| compound | space group | case | experiment | functional | remark | magnetic moment [μB/atom] |
|---|---|---|---|---|---|---|
| WCrCN | I-4m2, #119 | at 4 GPa | - | LDA | - | 0.4 |
| CoNiAl | F-43m, #216 | on the lattice of CoCuAl | - | PBEsol | - | 0.5 |
| Y2CoTiO6 | P21/c | - | - | r²SCAN | - | 0.0 |
| AgCo2CuAl2 | P-4m2, #115 | on the lattice of IrCo2CuAl2 | - | PBEsol | - | 0.5 |
| CuAgCr2Ti2S8 | Imm2 | +3% uniaxial strain along [100] | - | r²SCAN+rVV10 | - | 0.4 |
| LiVS2 | P-3m1 | - | - | PBE | not the ground state | 0.5 |
| Mo3VS7Se | P3m1 | -1.5% biaxial strain in the (0001) plane | - | r²SCAN | - | 0.1 |
| Mn3CuZn4 | Im-3m, #229 | -3% biaxial strain in the (111) plane, other dimensions held | - | PBE | - | 0.0 |
| AgSbV2O6 | R3 | - | - | PBE | - | 0.2 |
| CeYIr6B4 | P6/mmm | - | - | PBE | - | 0.0 |
| Sr3Fe2O5Br2 | I4/mmm, #139 | +1.5% biaxial strain in the (001) plane | - | LDA | not the ground state | 0.6 |
| Fe (iron) | I-43m, #217 | - | Fe (Im-3m): saturation moment per atom = 2.2 μB (bulk) | r²SCAN | - | 2.7 |
| VSnS2Se2 | P3m1 | - | - | r²SCAN+rVV10 | - | 0.2 |
| WReSe3Te | Imm2 | - | - | r²SCAN+rVV10 | - | 0.2 |
| KNiAlF6 | Imma, #74 | - | - | PBE+U | - | 0.0 |
| LaFeO3 (lanthanum ferrite) | P3m1, #156 | - | LaFeO3 (orthorhombic perovskite, Pnma): saturation moment per atom = 0.0088 μB (single crystal, in a saturating field, weak ferromagnetic moment of canted antiferromagnet) | LDA | - | 1.0 |
| FePtNi6 | P4/mmm | +1.5% uniaxial strain along [001] | - | PBE | - | 0.9 |
| Ca7FePt2O12 | R32, #155 | - | - | r²SCAN | - | 0.2 |
| inverse Heusler Mn2CoGe | - | -0.5% uniaxial strain along [001] | unstrained Mn2CoGe (F-43m): saturation moment per atom = 0.7475 μB (polycrystal, 5 K, SQUID) | PBEsol | doubtful | 0.8 |
| Bi2MnAlO6 | R3, #146 | - | - | WC | - | 0.4 |
| WTiS2Te2 | P-6m2 | - | - | PBE+D3(BJ) | - | 0.1 |
| MnSnNP | P3m1, #156 | - | - | PBEsol | - | 0.5 |
| BaFe2TiO6 | R3, #146 | +2% uniaxial strain along [0001] | - | HSEsol | - | 0.0 |
| La2FeScO6 | P4/mmm, #123 | at 20 GPa | - | PBE | - | 0.2 |
| BaFe2B2O7 | Cmcm, #63 | - | - | PBE+U | - | 0.0 |
| Sr3Ru2NiO9 | Cmcm, #63 | - | - | r²SCAN | - | 0.4 |
| γ′-Fe4C | - | - | - | LDA | - | 1.6 |
| Fe2CoPd | P4/mmm | - | - | PBEsol | - | 1.9 |
| CoPtCu2 | Cmmm, #65 | - | - | r²SCAN | - | 0.6 |
| EuCo2Si2 | I4/mmm | -2% biaxial strain in the (001) plane | - | LDA (VWN) | - | 1.4 |
| MgCoTe4 | P21/c, #14 | - | - | PBE | - | 0.2 |
| MnNbSi2 | P21 | +1.6% uniaxial strain along [010], other dimensions held | - | PBEsol | - | 0.3 |